Simulation summary

In experiments on HfZn2 (Fd-3m), the Debye temperature is 289 K (cubic Laves, MgCu2 type, calorimetric, low-temperature heat capacity).
Q: What does CHGNet 0.3.0 (machine-learned potential) give for C15 HfZn$_2$ (Fd-3m)?
A: The polycrystalline longitudinal sound velocity is 3.271 km/s, the speed of sound (shear waves, polycrystal) is 1.363 km/s and the Debye characteristic temperature from elastic data is 179.9 K.

Q: What does SevenNet-0 (machine-learned potential) give for rock-salt BaS (Fm-3m)?
A: The polycrystalline longitudinal sound velocity is 3.950 km/s, the speed of sound (shear waves, polycrystal) is 2.262 km/s and the Debye characteristic temperature from elastic data is 231.6 K.

Task: estimate the DFT (PBE) result for In$_2$BP$_2$As (Imm2).
Answer: polycrystalline longitudinal sound velocity 5.190 km/s, speed of sound (shear waves, polycrystal) 2.988 km/s and Debye characteristic temperature from elastic data 355.2 K

Q: What does MACE-MPA-0 (machine-learned potential) give for Hf$_3$InN$_4$ (Pm-3m)?
A: The polycrystalline longitudinal sound velocity is 5.733 km/s, the speed of sound (shear waves, polycrystal) is 2.916 km/s and the Debye characteristic temperature from elastic data is 425.5 K.

Measurements on Mg2Si (Fm-3m) find a Debye temperature of 578 K (from elastic constants, from measured elastic constants).
Q: What does SevenNet-l3i5 (machine-learned potential) give for cubic Mg$_2$Si?
A: The polycrystalline longitudinal sound velocity is 6.771 km/s, the speed of sound (shear waves, polycrystal) is 3.551 km/s and the Debye characteristic temperature from elastic data is 425.6 K.

As measured, CoSi2 (Fm-3m) has a Debye temperature of 510 K.
Q: What does CHGNet 0.3.0 (machine-learned potential) give for fluorite-type CoSi$_2$?
A: The polycrystalline longitudinal sound velocity is 6.300 km/s, the speed of sound (shear waves, polycrystal) is 2.274 km/s and the Debye characteristic temperature from elastic data is 328.3 K.

Task: estimate the PET-OMAD-S (machine-learned potential) result for Sc$_3$GaSi (Pm-3m).
Answer: polycrystalline longitudinal sound velocity 5.868 km/s, speed of sound (shear waves, polycrystal) 3.467 km/s and Debye characteristic temperature from elastic data 398.2 K

Q: What does DFT (PBE) give for ordered HgSe$_{0.25}$Te$_{0.75}$ (P-43m)?
A: The polycrystalline longitudinal sound velocity is 2.653 km/s, the speed of sound (shear waves, polycrystal) is 1.291 km/s and the Debye characteristic temperature from elastic data is 131.6 K.

Q: What does CHGNet 0.3.0 (machine-learned potential) give for Be5Pt (F-43m)?
A: The polycrystalline longitudinal sound velocity is 5.409 km/s, the speed of sound (shear waves, polycrystal) is 2.505 km/s and the Debye characteristic temperature from elastic data is 405.0 K.

When SnTe (Fm-3m) is measured, the longitudinal speed of sound is 3005 m/s, the transverse speed of sound is 1838 m/s and the Debye temperature is 184 K (from elastic constants, ultrasonic pulse echo).
Task: estimate the DFT (r2SCAN) result for rock-salt SnTe (Fm-3m).
Answer: polycrystalline longitudinal sound velocity 3.649 km/s, speed of sound (shear waves, polycrystal) 2.189 km/s and Debye characteristic temperature from elastic data 226.2 K

Task: estimate the CHGNet 0.3.0 (machine-learned potential) result for Cs$_2$NaFeF$_6$ (Fm-3m).
Answer: polycrystalline longitudinal sound velocity 3.413 km/s, speed of sound (shear waves, polycrystal) 1.697 km/s and Debye characteristic temperature from elastic data 218.4 K

Task: estimate the DFT (PBEsol) result for Ga2AlAs3 (I-4m2).
Answer: polycrystalline longitudinal sound velocity 5.145 km/s, speed of sound (shear waves, polycrystal) 2.964 km/s and Debye characteristic temperature from elastic data 346.0 K